Computed values

According to LDA, lonsdaleite (carbon) (at 4 GPa) has a volume of 5.6 Å³ per atom. Experiment gives C (P63/mmc) at ambient pressure a volume of 5.56 Å³/atom (diffraction).
According to CHGNet 0.3.0 (machine-learned potential), CoCuAl [Pm, monoclinic] (at 2.5 GPa) has a volume of 12.1 Å³ per atom.
According to PBEsol+U, strontium titanate (SrTiO3) [P4mm, tetragonal] (remark: doubtful) has a shear modulus (Hill average) of 117.8 GPa, a Young's modulus (Hill average) of 290.8 GPa, a Poisson's ratio (Hill average) of 0.235, a longitudinal speed of sound in a polycrystal of 8.139 km/s and a transverse speed of sound in a polycrystal of 4.791 km/s. In the lab, SrTiO3 (Pm-3m) shows a shear modulus of 115 GPa, a Young's modulus of 285 GPa and a Poisson's ratio of 0.23. In the lab, SrTiO3 (perovskite, Pm-3m) shows a longitudinal speed of sound of 8.029 km/s (298 K, Hill average of single-crystal elastic constants, ultrasonic pulse). In the lab, SrTiO3 (perovskite, cubic, Pm-3m) shows a transverse speed of sound of 4.778 km/s (298 K, Hill average of single-crystal constants, ultrasonic pulse).
According to PET-OMAD-S (machine-learned potential), antifluorite Mg2Ge [Fm-3m] has a volume of 21.4 Å³ per atom.
At the PBE level, V2CO [R-3m, rhombohedral] (+1% biaxial strain in the (0001) plane) (remark: doubtful: it includes the strain energy of another functional's geometry) shows an energy relative to the unstrained cell of -2.728 meV/atom.
At the MACE-MPA-0 (machine-learned potential) level, LaYAl2O6 [I-42m, tetragonal] shows a lowest optical phonon at the zone centre (negative if imaginary) of -138.7 cm⁻¹.
According to PBEsol, ordered W0.5Mo0.5 [Cmme, orthorhombic] (+1.5% biaxial strain in the (001) plane) has a longest distance from W to its first shell of neighbours of 2.760 Å and a strain normal to the (001) plane of -1.376 %.
According to PET-OMat-S (machine-learned potential), Mn3Pt [P63/mmc, hexagonal] (+4.5% uniaxial strain along [1-100], other dimensions held) has an energy relative to the unstrained cell of 14.99 meV/atom and a uniaxial stress, positive in tension of 8.909 GPa.
At the MS2 level, SrAg2As2 [P4/nmm, tetragonal] (on the lattice of SrPt2As2) (remark: doubtful) shows a density of states within about 0.2 eV of the Fermi level of 0.370 states/eV per atom.
At the rVV10 level, nickel oxide (NiO) [Fm-3m, cubic] (remark: not the ground state) shows a density of states within about 0.4 eV of the Fermi level of 0.475 states/eV per atom, a spin polarisation near the Fermi level of -5.75 %, a shear modulus (Hill average) of 54.40 GPa, a Young's modulus (Hill average) of 147.7 GPa, a largest spin moment on one atom of 1.494 μB and a Poisson's ratio (Hill average) of 0.357. Measurements on NiO (Fm-3m) find a shear modulus of 90.77 GPa (single crystal, 298 K), a Young's modulus of 220 GPa (298 K, fully dense), an ordered moment of 1.93 μB (for Ni) and a Poisson's ratio of 0.28 (single crystal, 298 K).
According to MACE-MPA-0 (machine-learned potential), rock-salt neodymium monotelluride has a shear modulus (Hill average) of 19.23 GPa, a Young's modulus (Hill average) of 51.88 GPa, an elastic constant C11 of 146.0 GPa, an elastic constant C12 of 13.09 GPa, an elastic constant C44 of 5.45 GPa and a Poisson's ratio (Hill average) of 0.349.
At the r²SCAN level, Ga3P2As [P3m1, trigonal] (+2.25% uniaxial strain along [0001], other dimensions held) shows a calculated smallest direct gap of 1.710 eV.
At the LDA (VWN) level, κ-Fe3AlC [Pm-3m, cubic] shows a calculated band gap of 0.00 eV.
At the SevenNet-0 (machine-learned potential) level, BaCoSnS4 [I-4, tetragonal] (remark: without LO-TO splitting) shows a highest zone-center phonon of 333 cm⁻¹.
At the r²SCAN level, Hf3Ti3N4O6 [Cm] shows an electron effective mass of 1.14 electron masses.
According to PBE, LaTaO4 [P-4m2] (on the lattice of LuTaO4) has a mean distance to the nearest neighbour of 2.147 Å and a mean distance from the La site to its 4 nearest neighbours of 2.333 Å.